First-principles data

PBEsol gives La4P3Sb (Cmmm) an elastic Debye temperature θ<sub>D</sub> of 292.1 K. HSE06 predicts that TiCuGa2 (P4/mmm) has an average volume per atom of 14 Å3/atom. r²SCAN predicts that Co2AgAl2 (Cm) has a net spin moment of 0.6 Bohr magnetons per atom. GFN1-xTB (tight binding) predicts that SnGe<sub>6</sub>Si (P3m1, No. 156) (pressure: 0.5 GPa) has a softest optical mode frequency at q = 0 (negative if unstable) of 30.80 cm⁻¹. r²SCAN gives CdZr<sub>3</sub>C (Pm-3m, No. 221) an electron-phonon coupling parameter of 0.359 and an electronic mean free path ℓ at 300 K of 5.024 nm. r²SCAN+rVV10 gives Pb4AtI7 (Cm) a heat of formation of -1.0 eV/atom. PBEsol gives Pd3Co2CuIn6 (R-3) a heat of formation of -0.1 eV/atom. PBEsol predicts that Al<sub>4</sub>CuRh (P3m1, No. 156) has a softest optical mode frequency at q = 0 (negative if unstable) of 70.05 cm⁻¹, a ρ<sub>ph</sub>(300 K) in the ab plane of 7.907 μΩ-cm, an e-ph resistivity at 300 K (I ∥ c) of 7.446 μΩ-cm, an electron-phonon coupling parameter of 0.323 and an electronic mean free path ℓ at 300 K of 13.85 nm. r²SCAN gives WMoInKO<sub>8</sub> (P3m1, No. 156) an electron effective mass m* of 2.67 m_e. Experiment gives ZrRh3 (Pm-3m) a volume of 15.14 Å³/atom (diffraction). PBEsol predicts that L12 ZrRh3 (Pm-3m) has an average volume per atom of 15 Å3/atom. rMS-RPBEl gives AlCu<sub>7</sub> (Fm-3m, No. 225) a DOS within ~0.2 eV of E<sub>F</sub> of 0.265 states/eV per atom. N12 gives BiSbNb<sub>2</sub>O<sub>8</sub> (P-1, No. 2) (remark: doubtful: it includes the strain energy of another functional's geometry) a mixing enthalpy with respect to P-1 BiNbO<sub>4</sub> and P-1 SbNbO<sub>4</sub> of -5.734 meV per atom. optB88-vdW predicts that LuLaPS (R3m, No. 160) has a heat of formation of -2.0 eV/atom. BLYP predicts that ZnAgRbO<sub>2</sub> (I4mm, No. 107) has a DOS within ~0.2 eV of E<sub>F</sub> of 0.367 states/eV per atom. PBEsol gives CuFr<sub>2</sub>Br<sub>5</sub> (P4/mmm, No. 123) a heat of formation of -1.1 eV/atom. evGW0@r²SCAN predicts that rhombohedral ZnGeS3 (R-3) has a calculated direct band gap of 2.405 eV. r²SCAN+SOC gives Cu<sub>3</sub>NbMg<sub>2</sub> (P4/mmm, No. 123) a heat of formation of 0.0 eV/atom. PBEsol+SOC predicts that PbFeMn<sub>2</sub> (P4/mmm, No. 123) has a DOS within ~0.2 eV of E<sub>F</sub> of 0.824 states/eV per atom, a largest on-site spin moment of 2.872 Bohr magnetons and a maximum absolute m<sub>orb</sub> over all atomic sites of 0.058 Bohr magnetons. RPA@r²SCAN predicts that In2As (P63/mmc) has a heat of formation of 0.0 eV/atom. PBEsol gives AuPt (R-3m, No. 166) an average volume per atom of 16 Å3/atom. In the lab, MoTe2 (P63/mmc) shows a highest zone-centre phonon of 290 cm⁻¹ (micro-Raman). r²SCAN+rVV10 predicts that MoTe<sub>2</sub> (molybdenum(IV) telluride) (P-6m2, No. 187) (remark: without LO-TO splitting) has a highest optical phonon frequency at Γ of 293 cm⁻¹. MACE-MPA-0 (machine-learned potential) predicts that GaAg<sub>2</sub>CaS<sub>4</sub> (I-42m, No. 121) has an average volume per atom of 21 Å3/atom. PET-OMAD-S (machine-learned potential) predicts that Ga<sub>2</sub>In<sub>5</sub>P<sub>7</sub> (I-4m2, No. 119) has an average volume per atom of 24 Å3/atom. r²SCAN gives Pb<sub>5</sub>ZnSe<sub>6</sub> (C2/m, No. 12) a softest optical mode frequency at q = 0 (negative if unstable) of -76.93 cm⁻¹.